First-principles data

Crystal  Space group  System  Functional  Result  lab value
rhombohedral AlLi₃ICl₅  R3  -  DFT (LDA)  depth of absorption at 30.4 nm by TDDFT 447.4 nm; depth of absorption at 58.4 nm by TDDFT 17.4 nm; reflectance at 30.4 nm by TDDFT 0.16 %; reflectance at 58.4 nm by TDDFT 4.8 %; depth of absorption at 30.4 nm over that at 58.4 nm 25.7  -
cubic AlRb₂CsF₆  F4̄3m  -  DFT-r2SCAN  formation energy -3.42 eV per atom  -
orthorhombic Cu₄Lu₃Si₄  Immm  -  r2SCAN+rVV10  volume 15.7 Å³ per atom  -
tetragonal SnLi₂Sb₂  I4̄2d  -  DFT-r2SCAN  volume 29.0 Å³ per atom  -
tetragonal Pd₈Ti  I4/mmm  -  r2SCAN, from the optical spectrum  plasma energy of the free electrons 5.02 eV  -
monoclinic BaB₂O₄ (BBO)  C2/c  -  DFT-r2SCAN  volume 14.1 Å³ per atom  BaB2O4 (R3c): volume = 13.92 Å³/atom (323 K, diffraction)
hexagonal SnKAs  P6₃mc  -  DFT-r2SCAN  calculated least direct gap 0.71 eV  -
rhombohedral LiInO₂ (lithium indium oxide)  R3̄m  -  DFT-HSE06  formation energy -1.75 eV per atom  -
orthorhombic Nb₈S  Amm2  -  DFT-r2SCAN  root-mean-square Fermi velocity 3.83 10⁵ m/s; ratio of the highest to the lowest plasma frequency 2.56  -
CaFe2O4-type Ho₂BaO₄  -  -  DFT-r2SCAN  volume 15.3 Å³ per atom  -
Li6CoCrO4F4  P2/m  -  r2SCAN+U  magnetic moment 0.00 μB per atom  -
orthorhombic Tl₂Sr₃Ge  Cmcm  wavelength: 633, thickness: 10  PBE, from the optical spectrum  plasma energy of the free electrons 2.52 eV  -
cubic RhNiSc₂  Fm3̄m  -  DFT-PBE  magnetic moment 0.00 μB per atom  -
PdBr2F  Immm  -  r2SCAN+rVV10, from the optical spectrum  plasma energy of the free electrons 3.32 eV  -
orthorhombic IrThSb  Pnma  -  DFT-HSE06  calculated band gap 0.00 eV  -
rhombohedral LuCsS₂  R3̄m  -  DFT-r2SCAN  density 5.55 g/cm³; cohesive energy 4.81 eV/atom  -
trigonal KGeIO₆  P312  -  DFT-r2SCAN  density 4.20 g/cm³; energy above competing phases 6 meV/atom; cohesive energy 3.71 eV/atom  -
NiCuSn2  Pmma  -  DFT-r2SCAN  formation energy -0.10 eV per atom  -
delafossite AgLuO₂  -  -  DFT-r2SCAN  mean energy of the longitudinal polar phonons 58 meV  -
hexagonal Zn₃NaK₂P₃  P6̄2m  -  rev-vdW-DF2  magnetic moment 0.00 μB per atom  -
cubic Rh₃Fe  Pm3̄m  -  DFT-r2SCAN  formation energy -0.10 eV per atom  -
half-Heusler PtMgSb  -  -  r2SCAN+rVV10  least plasma energy over polarisations 6.32 eV; share of sunlight that a flat surface absorbs 39 %; ratio of the second-greatest to the greatest of the three principal plasma energies 1  -
rhombohedral BiPb₂CsS₄  R3̄m  spin-restricted  r2SCAN+rVV10  formation energy -0.79 eV per atom  -
cubic SnLa₃  Pm3̄m  -  r2SCAN+rVV10  formation energy -0.58 eV per atom  -
monoclinic AlI₃ (aluminum iodide)  P2₁/c  -  a learned potential, harmonic, on a structure that the potential relaxed and DFT didn't  lowest optical phonon at Γ (negative if imaginary) by a learned potential 26 cm⁻¹; highest phonon at Γ without the LO shift by a learned potential 427 cm⁻¹; lowest phonon among the waves that double the cell (negative if imaginary) by a learned potential 15 cm⁻¹; most imaginary phonon (negative, or 0 if there is none) by a learned potential 0 cm⁻¹; top of the phonon spectrum by a learned potential 433 cm⁻¹; mean phonon frequency by a learned potential 131 cm⁻¹  -
trigonal Sr₂Cl  P3̄m1  -  DFT-r2SCAN  formation energy -1.34 eV per atom  -
monoclinic In₂HSe₃Cl  Cm  -  r2SCAN+rVV10  magnetic moment 0.00 μB per atom  -
trigonal HgCa₂N  P3̄m1  -  r2SCAN+rVV10  formation energy -0.83 eV per atom  -
orthorhombic ordered GaSe₀.₅S₀.₅  Pnma  -  DFT-HSE06  calculated band gap 2.12 eV  -
tetragonal LiBF₄ (lithium tetrafluoroborate)  I4₁/amd  -  DFT-r2SCAN  electronic permittivity 1.91  -
ZrTi2S6  C2/m  -  DFT-HSE06  calculated band gap 0.93 eV  -
tetragonal AuCaLiK₂  P4/nmm  -  DFT-r2SCAN  volume 41.1 Å³ per atom  -